Calculated properties

Task: estimate the DFT (r2SCAN) result for CaMgHf2O6 (Imm2).
Answer: calculated smallest direct gap 4.421 eV

Task: estimate the DFT-LDA result for LiHfIrSn (F-43m, cubic).
Answer: hole mass (harmonic mean over directions) 0.628 m_e, shear modulus (Hill average) 83.83 GPa, Young's modulus (Hill average) 215.6 GPa, elastic constant C11 238.3 GPa and elastic constant C12 132.5 GPa

Task: estimate the vdW-DF3-opt2 result for Na2Cd2F4BrCl (I4mm, tetragonal).
Answer: volume 20.0 Å³/atom

Q: What does DFT (PBEsol) give for LaSi2TaO8 (I-4m2)?
A: The calculated smallest direct gap is 3.198 eV.

Task: estimate the hybrid DFT (HSE06) result for ZrTiAg (P4/mmm, tetragonal).
Answer: bulk modulus 111 GPa

Task: estimate the LAK result for YLaAl2Si2 (P-3m1, trigonal).
Answer: calculated band gap 0.00 eV

Task: estimate the PET-OMat-S (machine-learned potential) result for Pt3Zn2Al (Cmmm).
Answer: lowest optical phonon at the zone centre (negative if imaginary) -35.56 cm⁻¹

Task: estimate the DFT (r2SCAN) result for Cd2OS (P3m1, trigonal) (P = 1.5 GPa).
Answer: change in volume -1.887 %

Task: estimate the HSE06+D3(BJ) result for ZrSn2S5Se (P3m1, trigonal).
Answer: calculated smallest direct gap 2.086 eV and hole mass (harmonic mean over directions) 0.327 m_e

Task: estimate the PET-OMAD-S (machine-learned potential) result for ordered Sn0.25Si0.75 (Pmn21, orthorhombic).
Answer: volume 23.1 Å³/atom

Measurements on Bi2O2Se (I4/mmm) find a volume of 18.49 Å³/atom (diffraction).
Task: estimate the PBEsol+D3 result for Bi2O2Se (I4/mmm, tetragonal).
Answer: volume 18.4 Å³/atom

Task: estimate the DFT (r2SCAN) result for CsAcOSe (R3m).
Answer: hole mass (harmonic mean over directions) 1.064 m_e

Q: What does DFT (PBEsol) give for Mg2Zn4TeSSe4 (C2/m, monoclinic)?
A: The volume is 19.4 Å³/atom.

Q: What does DFT (r2SCAN) give for BeCu2SnTe4 (I-42m, tetragonal)?
A: The volume is 27.0 Å³/atom.

Q: What does DFT (PBEsol) give for Hg2ZnTe3 (Imm2, orthorhombic)?
A: The volume is 32.1 Å³/atom.

Task: estimate the rigid-ion Morse (force field) result for ordered Mg0.8Zn0.2O (I4/mmm, tetragonal).
Answer: bulk modulus 172 GPa